Calculated properties

According to r2SCAN+U+rVV10, β-Tl₄CrI₆ has an elastic stiffness constant C11 of 33.0 GPa, an elastic stiffness constant C12 of 8.3 GPa, an elastic stiffness constant C13 of 13.2 GPa, an elastic stiffness constant C22 of 30.6 GPa, an elastic stiffness constant C23 of 13.0 GPa and an elastic stiffness constant C33 of 30.5 GPa.

At the r2SCAN+rVV10 level, monoclinic C₁₆H₁₄CdN₄O₂Se₂ (space group P2₁/c) shows a ΔEf of -0.1 eV atom⁻¹.

At the r2SCAN+rVV10 level, SrCaMgSbP (space group Cmc21) shows an elastic stiffness constant C44 of 20.7 GPa, an elastic stiffness constant C55 of 37.2 GPa and an elastic stiffness constant C66 of 39.1 GPa.

According to r2SCAN, Hf2NbBi (space group P4/mmm) has a plasma energy ħω_p of 4.29 eV, a root-mean-square Fermi velocity of 5.17 ×10⁵ m/s, a ρ0 × λ of 14.5 ×10⁻¹⁶ Ω m², a lowest Drude plasma frequency of 3.78 eV, a maximum plasma frequency of 5.16 eV and a ρλ along the most favorable axis of 10.8 ×10⁻¹⁶ Ω m².

According to r2SCAN, monoclinic Pd₂Pt₃Cu₃ (space group C2/m) has an interband contribution to ε2 at 0.5 eV of 115, an interband contribution to ε2 at 0.75 eV of 92, an interband contribution to ε2 at 1 eV of 62, an interband contribution to ε2 at 1.25 eV of 44, an interband contribution to ε2 at 1.5 eV of 33 and an interband contribution to ε2 at 2 eV of 22.

At the r2SCAN level, tetragonal Ca₂Au₃Al₄Sn (space group P-4m2) shows an interband contribution to ε2 at 0.5 eV of 92, an interband contribution to ε2 at 0.75 eV of 39, an interband contribution to ε2 at 1 eV of 28, an interband contribution to ε2 at 1.25 eV of 19, an interband contribution to ε2 at 1.5 eV of 13 and an interband contribution to ε2 at 2 eV of 19.

At the GW (G₀W₀@r2SCAN) level, tetragonal strontium disulfide (space group I4/mcm) shows a computed minimum direct band gap of 3.72 eV, a quasi-particle pole strength at the valence band top of 0.78, a QP renormalization factor Z_CBM of 0.80, a bandgap calculated with spin–orbit coupling (SOC) of 3.13 eV and a computed spin-orbit-corrected direct band-gap energy of 3.72 eV. Experimentally, SrS2 (C2/c) has a band gap of 2.47 eV (nanostructure, diffuse reflectance).

According to r2SCAN, rhombohedral AgHgF₃ (space group R3c) has a hole effective mass in the ab plane of 6.5 m_0 and a mh* along c of 18 m_0.

At the r2SCAN level, rhombohedral BaPd₁₂B₆ (space group R-3m) shows a small-sphere absorption in water over the 400–700 nm range of 18 μm²/μm³ and a small-sphere absorption in water over the 700–1350 nm range of 5.7 μm²/μm³.

At the r2SCAN level, Ba2AuIn2 (space group C2/m) shows a NN Au–In separation of 2.88 Å and a NN Ba–Au separation of 3.47 Å.

At the r2SCAN level, Ni3Sn-type Ti₃In shows a lightness in the CIE L*a*b* color space of 77, an a* value of 1, a b* of 0.00 and a C* of 1.

According to HSE06, monoclinic CdMnI₄ (space group C2/m) has a computed minimum direct band gap of 3.18 eV and a bandgap calculated with spin–orbit coupling (SOC) of 2.75 eV.

At the r2SCAN+rVV10 level, monoclinic AgRuF₇ (space group P2₁/c) shows an incompressibility of 25 GPa.

According to r2SCAN, rhombohedral Y₃Ag₄AsS₈ (space group R-3m) has an electron occupation of the 4d subshell per silver atom of 9.9, a silver 4d band centre (filled states only, valence band top at zero) of -2.97 eV, an electron occupation of the 4d subshell per yttrium atom of 1.8, an electron occupation of the 4s subshell per arsenic atom of 1.9, an arsenic 4s band centre (filled states only, valence band top at zero) of -10.18 eV and an electron occupation of the 4p subshell per arsenic atom of 2.5.

According to r2SCAN+U, MgFe2NbO6 (space group P1) has an E_hull of 24 meV per atom and a crystallographic density Dx of 4.99 g cm⁻³.

According to r2SCAN, tetragonal Zr₂MoCo (space group P4/mmm) has a G of 52.0 GPa, a modulus of elasticity of 139 GPa, a Poisson coefficient of 0.33, a crystallographic density Dx of 7.97 g cm⁻³, a bulk modulus of elasticity of 140 GPa and a universal anisotropy index (5G_V/GR + KV/KR − 6) of 0.26.

At the r2SCAN+rVV10 level, K3La2BiS6 (space group C2/m) shows a bismuth 6s band centre (filled states only, valence band top at zero) of -9.24 eV, an electron occupation of the 6p subshell per bismuth atom of 2.1, an electron occupation of the 3p subshell per sulfur atom of 4.9 and a sulfur 3p band centre (filled states only, valence band top at zero) of -1.16 eV.

At the r2SCAN level, the 193Ir Mössbauer spectrum of KIrPtGe2 (space group I-4m2) shows an Ir Mössbauer shift δ (w.r.t. Ir metal) of -0.41 mm/s.

At the r2SCAN level, orthorhombic LaRh₃Sb (space group Imma) shows a Vzz(La) of -6.31 ×10²¹ V/m², a ηQ(La) of 0.18, a magnitude of CQ(La) of 31.4 MHz, a highest La NQR frequency of 6.71 MHz, a Vzz(Sb) of 16.8 ×10²¹ V/m² and a ηQ(Sb) of 0.06.

At the r2SCAN shifted to the HSE06 gap level, CdZnS2 (space group R3m) shows a computed absorption onset relative to the band gap of 0.05 eV, a photon energy at which the direct absorption coefficient reaches 10 μm⁻¹ of 3.80 eV, a direct absorption coefficient at 589 nm of 0.00 per μm and an ideal PCE at 0.5 μm absorber thickness (direct transitions only) of 12.3 %.

At the r2SCAN level, monoclinic ZnPuF₆·3H₂O (space group C2/c) shows a magnetic moment of 0.2 μB per atom.

According to r2SCAN shifted to the HSE06 gap+SOC, Na5BiSe4 (space group Immm) has a computed absorption onset relative to the band gap of 0.21 eV, a photon energy at which the direct absorption coefficient reaches 10 μm⁻¹ of 2.26 eV, a direct absorption coefficient at 589 nm of 6.4 per μm and an ideal PCE at 0.5 μm absorber thickness (direct transitions only) of 23.9 %.

At the r2SCAN+rVV10 level, Fr5IBr4 (space group Immm) shows an average electron effective mass of 0.34 m_0.

According to r2SCAN, rhombohedral BaPd₄CuSb₂ (space group R-3m) has a magnitude of CQ(Cu) of 6.52 MHz, a highest Cu NQR frequency of 3.26 MHz, a Vzz(Sb) of -2.92 ×10²¹ V/m², a ηQ(Sb) of 0.00, a magnitude of CQ(Sb) of 38.4 MHz and a highest Sb NQR frequency of 11.5 MHz.